crystal & symmetry & case & measured & functional & remark & result \\
\hline
indium niobate (InNbO4) & Cmmm & - & InNbO4 (P2/c): volume 11.96 Å³/atom (diffraction) & PBEsol & - & V/N 12.3 Å^3/atom \\
ordered Al0.5In0.5N & Pmma & - & - & PET-OMAD-S (machine-learned potential) & doubtful: it includes the strain energy of another functional's geometry & formation energy from the elements -0.18 eV atom⁻¹ \\
AgAsO2 & C2 & - & - & PW91 & - & V/N 17.5 Å^3/atom \\
ferroelectric orthorhombic zirconia & - & - & a = 5.26, b = 5.068, c = 5.077 Å (diffraction, on the paper's own axes); ZrO2 (phase not stated): density 5.68 g/cm³ (powder, 298 K) & r²SCAN & - & mass per unit volume 5.978 g/cm³; mean NN distance 2.071 Å; unit cell dimension a 5.288 Å; b-axis length 5.076 Å; c 5.100 Å; shortest interatomic distance involving Zr 2.041 Å \\
Fe2PtNi & Pmm2 & -1.5% biaxial strain in the (010) plane, other dimensions held & - & r²SCAN & - & density of states within about 0.2 eV of the Fermi energy 0.787 states/eV per atom; ⟨v_F⟩ 3.305 10⁵ m/s; electron spin polarization in an energy window around E_F -65.91 %; largest local spin magnetic moment μ_spin 2.968 μ_B \\
Cs4O6TeW & P3 & - & - & PBE & doubtful & m_e* 3.35 m0 \\
O5WZr & Pmn2_1 & - & - & LDA & - & mass per unit volume 5.993 g/cm³; mean NN distance 1.889 Å; unit cell dimension a 3.818 Å; b-axis length 3.875 Å; c 13.30 Å; average of the 5 shortest interatomic distances from the Zr site 2.035 Å \\
wurtzite zinc telluride & P6_3mc & under uniaxial strain of -3% in the [0001] direction & - & r²SCAN & - & strain energy 8.070 meV/atom; axial stress under uniaxial loading (tensile positive) -2.883 GPa \\
MoS4Zr & - & two-dimensional crystal & - & PBEsol & - & computed band gap E_g 0.00 eV \\
In & Pm-3m & - & - & LDA & - & density of states within about 0.2 eV of the Fermi energy 0.513 states/eV per atom; ⟨v_F⟩ 14.02 10⁵ m/s; elastic stiffness constant C11 98.99 GPa; elastic stiffness constant C12 18.92 GPa; elastic stiffness constant C44 -4.36 GPa \\
La2N2S2Zr & P-6m2 & - & - & PBE & - & harmonic average of the effective mass of holes over crystal directions 0.268 m0 \\
cubic strontium titanate & - & under uniaxial strain of +1% in the [111] direction & - & LDA & - & strain energy 1.056 meV/atom; axial stress under uniaxial loading (tensile positive) 2.936 GPa \\